Computed values

In experiments on KI (Fm-3m), the volume is 43.78 Å³/atom (diffraction). We ran AM05 on NaCl-type potassium iodide and found that its mean atomic volume is 45.6 A^3/atom. Experiment gives VO (Fm-3m) a volume of 8.74 Å³/atom (diffraction). When cubic vanadium monoxide is calculated with HSE06+D3, the mean atomic volume is 9.4 A^3/atom. In experiments on CdS (P63mc), the bulk modulus is 61.5 GPa. When hexagonal cadmium sulphide is calculated with LDA, the bulk modulus K is 68 GPa. Experiment gives PdSn2 (I41/acd) a formation enthalpy of -150 kJ/mol (at 300 K, by direct drop calorimetry). When PdSn2 (I41/acd) is calculated with OFR2, the enthalpy of formation is -0.37 eV per atom. Experiment gives ZrMo2 (Fd-3m) a volume of 18.15 Å³/atom (diffraction). When C15 ZrMo$_{2}$ is calculated with PBE0, the mean atomic volume is 18.0 A^3/atom. Experiment gives OsTe2 (Pa-3) a volume of 21.81 Å³/atom (diffraction). When pyrite-type osmium ditelluride is calculated with r2SCAN+D3, the mean atomic volume is 22.0 A^3/atom. When Y5Sn3 (P63/mcm) is measured, the volume is 28.03 Å³/atom (diffraction). We ran vdW-DF-cx on Y$_{5}$Sn$_{3}$ (No. 193) and found that its mean atomic volume is 27.6 A^3/atom. Measurements on RbPb2Br5 (I4/mcm) find a volume of 32.05 Å³/atom (diffraction). When RbPb$_{2}$Br$_{5}$ (No. 140) is calculated with rev-vdW-DF2, the mean atomic volume is 32.0 A^3/atom. We ran r2SCAN+D4 on Gd(NO3)(OH)2 (P21) and found that its enthalpy of formation is -1.64 eV per atom. We ran AM05 on rock-salt CrN (Fm-3m) (remark: the mean of the levels into which its lower symmetry splits it) and found that its TO phonon wavenumber at the Brillouin zone centre is 200 cm-1. When LaIr2 (Fd-3m) (on the r2SCAN structure) is calculated with RPA, the enthalpy of formation is -0.68 eV per atom. Experimentally, ScNi2 (Fd-3m) has a = 6.906 Å (diffraction). When ScNi$_{2}$ (No. 227) is calculated with r²SCAN, the unit cell dimension a is 6.848 angstrom. Measurements on Na2In2GeSe6 (Cc) find a band gap of 2.47 eV (powder, UV-vis-NIR diffuse reflectance). When Na$_{2}$In$_{2}$GeSe$_{6}$ (No. 9) is calculated with HSEsol, the calculated lowest direct bandgap is 2.41 eV. When CuInTe2 (I-42d) is measured, the volume is 29.33 Å³/atom (diffraction). We ran BLYP on copper indium telluride (No. 122) and found that its mean atomic volume is 33.6 A^3/atom. When RbBr (Fm-3m) is measured, the refractive index is 1.553 (powder, at 589 nm, grain immersion in white light). When rock-salt RbBr (Fm-3m) (on the r2SCAN+rVV10 structure) is calculated with GGA-PBEsol (remark: on the structure from r²SCAN+rVV10, of the electrons alone, at long wavelengths), the refractive index n is 1.61 and the optical anisotropy Δn is 0.000. We ran vdW-DF3-opt2 on LaTi$_{2}$Al$_{20}$ (No. 227) and found that its net magnetization is 0.00 Bohr magnetons per atom. In the lab, NiS2 (Pa-3) shows a band gap of 0.27 eV. We ran CAM-B3LYP on pyrite-type NiS2 (Pa-3) (on the r2SCAN structure) and found that its calculated band-gap energy is 5.14 eV. When slaked lime (No. 164) is calculated with BLYP (remark: the highest polar mode's), the TO phonon wavenumber at the Brillouin zone centre is 3694 cm-1. Experiment gives Fe2MnSi (Fm-3m) a volume of 10.92 Å³/atom (diffraction). We ran r²SCAN on Heusler Fe$_{2}$MnSi and found that its mean atomic volume is 10.8 A^3/atom. When gillespite I (BaFeSi$_{4}$O$_{10}$) is calculated with B3LYP, the orientation-averaged shear modulus G is 30.0 GPa, the Young's modulus (isotropic average) is 80.4 GPa, the polycrystalline Poisson's ratio ν is 0.342, the elastic constant C$_{11}$ is 176 GPa, the elastic constant C$_{12}$ is 79.0 GPa and the elastic constant C$_{13}$ is 52.4 GPa. In the lab, CdIn2O4 (Fd-3m) shows a = 9.167 Å (spinel). When spinel cadmium indate is calculated with HSE06, the unit cell dimension a is 9.192 angstrom. When yttrium tritelluride (No. 63) is calculated with revPBE (remark: it relaxed far from the starting structure), the unit cell dimension a is 4.407 angstrom, the b lattice parameter is 32.165 angstrom and the lattice parameter c is 4.331 angstrom. Measurements on SrWO4 (I41/a) find a formation enthalpy of -393 kcal/mol (298 K). When tetragonal strontium tungstate is calculated with vdW-DF2, the enthalpy of formation is -3.07 eV per atom. We ran vdW-DF2 on magnesium chromite (No. 63) and found that its elastic constant C$_{33}$ is 321 GPa, its elastic constant C$_{44}$ is 111 GPa and its elastic constant C$_{66}$ is 83.0 GPa. Experimentally, NdFeO3 (Pnma) has an optical gap of 2.06 eV (orthorhombic). We ran LAK on NdFeO3 (Pnma) (on the r2SCAN+U structure) (remark: 4f levels left out) and found that its calculated lowest direct bandgap is 2.13 eV. Experimentally, NdAlO3 (R-3c) has a = 5.321, c = 12.916 Å (powder XRD). When neodymium aluminate perovskite (No. 167) is calculated with GGA-PBE, the unit cell dimension a is 5.385 angstrom and the lattice parameter c is 13.011 angstrom. In experiments on InPS4 (I-4), the band gap is 3.44 eV. When InPS4 (I-4) is calculated with PBE0, the calculated lowest direct bandgap is 4.40 eV. In experiments on TaV2 (Fd-3m), the bulk modulus is 194 GPa (resonant ultrasound spectroscopy). We ran GGA-PBEsol on C15 TaV2 (Fd-3m) and found that its bulk modulus K is 212 GPa. As measured, CdGeP2 (I-42d) has a = 5.741, c = 10.775 Å. We ran vdW-DF3-opt2 on cadmium germanium phosphide chalcopyrite and found that its unit cell dimension a is 5.761 angstrom and its lattice parameter c is 10.888 angstrom. As measured, LiOH (P4/nmm) has a = 3.56, c = 4.34 Å (tetragonal). When LiOH (P4/nmm) is calculated with optB88-vdW, the unit cell dimension a is 3.527 angstrom and the lattice parameter c is 4.278 angstrom. As measured, SrFe12O19 (P63/mmc) has a smallest direct gap of 1.7 eV. When strontium hexaferrite (No. 194) is calculated with HSE06, the calculated lowest direct bandgap is 3.10 eV. When SrSO4 (Pnma) is measured, a = 8.36, b = 5.352, c = 6.858 Å (diffraction, on the paper's own axes). We ran r2SCAN0 on celestite (strontium sulfate) and found that its unit cell dimension a is 8.312 angstrom, its b lattice parameter is 5.337 angstrom and its lattice parameter c is 6.847 angstrom.